Computed values

Formula & Space group & Functional & Volume [Å³ per atom] & measured \\
\hline
Hf3Nb2Al3N & P63/mcm & PBEsol & 16 & - \\
RbC$_9$ & C2/m & r2SCAN & 14 & - \\
eta-carbide-type Ti$_4$Cu$_2$O & - & r2SCAN & 13 & volume 13.35 Å³/atom (diffraction) \\
CdIn5Sn2O12 & R3 & r2SCAN & 13 & - \\
ordered CuGa$_{0.5}$Al$_{0.5}$S$_2$ & I$\bar{4}$2m & PBEsol & 18 & - \\
ZrNb$_2$AlC$_2$ & Cmcm & r2SCAN & 14 & - \\
NdMg2Pt & Cmcm & r2SCAN & 23 & - \\
Sr$_2$BeSi$_2$O$_7$ & P4$_2$/mnm & r2SCAN & 13 & - \\